Computed values

| Crystal | Space group | Functional | Volume per atom [A^3/atom] | observed |
|---|---|---|---|---|
| Na2O5S2 | P21/m | MACE-MPA-0 (machine-learned potential) | 15 | Na2O5S2 (P21/c): volume 14.71 Å³/atom (153 K, diffraction) |